First-principles data

We ran r²SCAN-L on ZrMoGe in Pnma and found that its DOS within ~0.4 eV of E_F is 0.479 states/eV per atom.
We ran TASK on a Li_Nb center in NbIr₃ in Pm3̄m, cubic (substituted fraction x = 1/8) and found that its DOS within ~0.4 eV of E_F is 0.498 states/eV per atom.
When the (101) surface of Ag2Cu7 in I4/mmm (10.9 Å film) is calculated with MACE-MPA-0 (machine-learned potential), the surface energy σ is 1.22 J/m².
We ran r²SCAN on Mg₃ZnSe₃Te in Pmm2, orthorhombic (remark: doubtful) and found that its hole conductivity effective mass (directional harmonic mean) is 0.730 m_0.
We ran HSE on Sn2O3 in R-3 and found that its median optical transition energy is 7.141 eV.
When a (0 1 0)-oriented surface of Y₃Ni₂Si₂ in Immm, orthorhombic (thickness t = 4.1 Å) is calculated with GGA-PBEsol, the E_vac − E_F is 3.36 eV.
When a neutral Se interstitial in CsKSeF6 in P312 (27-atom cell, from the pure elements) is calculated with LDA (remark: doubtful: it includes the strain energy of another functional's geometry), the E_form is 3.29 eV.
When RhSe₂O₈ in C2/m, monoclinic is calculated with rev-vdW-DF2, the largest atomic spin magnetic moment is 0.543 Bohr magnetons.
We ran PET-OMAD-S (machine-learned potential) on InAl₅As₆ in C2, monoclinic and found that its bulk modulus B is 65 GPa.
When a (0 0 1)-oriented surface of CsZnBr₃ in C2/m, monoclinic (thickness t = 17.4 Å) is calculated with r²SCAN, the computed band gap is 4.52 eV.
We ran GGA-PBEsol on a (0 0 1)-oriented surface of ScAg₂Zn in Cmcm, orthorhombic (thickness t = 9.2 Å) and found that its surface energy σ is 1.27 J/m².
We ran r²SCAN on Au₃In₃Sb in R3̄, rhombohedral and found that its a-axis lattice constant is 8.363 Å, its unit cell dimension c is 17.05 Å, its volumetric mass density is 10.20 g/cm³, its avg. NN distance r_NN is 2.785 Å and its min. internuclear distance is 2.770 Å.
When an Y_Sr center (next to 10 Ca and 2 Sr) in ordered Sr₀.₃₇₅Ca₀.₆₂₅ in Cmmm, orthorhombic (8.33% Y-doped) is calculated with r²SCAN+rVV10, the DOS within ~0.4 eV of E_F is 1.162 states/eV per atom.
When Ti₃VRu₈Ni₄ in I4/mmm, tetragonal is calculated with r²SCAN+rVV10, the formation energy from the elements is -0.28 eV atom⁻¹.
We ran GGA-PBEsol on a (1 1 0)-oriented surface of SrYO in C2/m, monoclinic (thickness t = 7.8 Å) and found that its DOS within ~0.2 eV of E_F is 0.923 states/eV per atom.
When a Mn_Bi center (site 2 of 3) in Bi₂Te in P3̄m1, trigonal (substituted fraction x = 1/24) is calculated with LDA (remark: doubtful: the moment doesn't fit the electron count, so bands are partly filled on this k-mesh), the total spin magnetic moment of the cell is 4.665 Bohr magnetons and the largest atomic spin magnetic moment is 4.602 Bohr magnetons.
When a Se_I center in a sheet of La₂GeI₂ (substituted fraction x = 1/14) is calculated with vdW-DF3-opt1 (remark: doubtful: it includes the strain energy of another functional's geometry), the substitution energy is 0.90 eV.
When a (1 1 0)-oriented surface of NaTaN₂ in I4̄2d, tetragonal (thickness t = 15.0 Å) is calculated with HSE, the ionisation energy is 4.37 eV.
When an isolated sheet of PdSeICl in P1̄, triclinic (1 monolayer) is calculated with r²SCAN+rVV10, the energy of cleavage is 0.27 J/m².
When a W_Nb center in Ta₂NbCN₂ in P3m1, trigonal (substituted fraction x = 1/4) is calculated with r²SCAN, the a-axis lattice constant is 2.965 Å, the unit cell dimension c is 8.611 Å, the doped-site bond distance d_avg, averaged over the 6 nearest neighbours is 2.221 Å and the change in cell volume per atom is -0.790 %.
We ran r²SCAN+D4 on KBiSeTe in R3m, rhombohedral (remark: doubtful) and found that its hole conductivity effective mass (directional harmonic mean) is 1.649 m_0.
When a (112̄0)-oriented surface of NiAgAl₃ in R3m, rhombohedral (thickness t = 8.5 Å) is calculated with LDA, the E_vac − E_F is 4.28 eV.
We ran LDA on an isolated sheet of IrSnSe₄ in C2/m, monoclinic (2L) and found that its DOS within ~0.2 eV of E_F is 0.630 states/eV per atom.
We ran HSE on In2Ga3As3Sb2 in Cm and found that its computed widest band gap in the vicinity of the Fermi level is 0.316 eV and its computed HOMO-LUMO gap is 0.316 eV.
When a Pd_Cu center in MgYCu₂ in Fm3̄m, cubic (3.12% Pd-doped) is calculated with HSE, the DOS within ~0.4 eV of E_F is 0.570 states/eV per atom.
We ran r²SCAN on a thin (100)-oriented layer of Y₂HfGa₂ (~14 Å thick, indexed on the ordered crystal's axes, outermost Ga replaced by In) and found that its DOS within ~0.2 eV of E_F is 0.927 states/eV per atom.
We ran HSE on S substituting for C (next to 3 Hf and 3 Zr) in Hf4Zr3C2N5 in Cm (1 in 6) (remark: doubtful: it includes the strain energy of another functional's geometry) and found that its substitution energy is 0.20 eV.
We ran HSE06+D3(BJ) on a Te_P center in MgP₂H₁₀O₁₀ in P1̄, triclinic (substituted fraction x = 1/4) (remark: doubtful: it includes the strain energy of another functional's geometry) and found that its substitution energy is 5.91 eV.
When an Au_Al center in 211 MAX phase Ta₂AlC (substituted fraction x = 1/8) is calculated with N12, the DOS within ~0.4 eV of E_F is 0.356 states/eV per atom.
We ran r²SCAN+rVV10 on a Cd_Hf center (14-fold site) in Hf₃AlN in Cmcm, orthorhombic (substituted fraction x = 1/18) and found that its DOS within ~0.4 eV of E_F is 0.472 states/eV per atom.
We ran HSE on a Ru_Mg center in wolframite-type MgMoO₄ (substituted fraction x = 1/4) and found that its computed widest band gap in the vicinity of the Fermi level is 1.986 eV and its computed HOMO-LUMO gap is 1.595 eV. In the lab, undoped MgMoO4 (C2/m) shows a band gap of 4.97 eV (single crystal, optical absorption edge).
We ran HSE on a (1 0 0)-oriented surface of ZrRhAg₂ in I4/mmm, tetragonal (thickness t = 3.8 Å) and found that its computed band gap is 0.00 eV.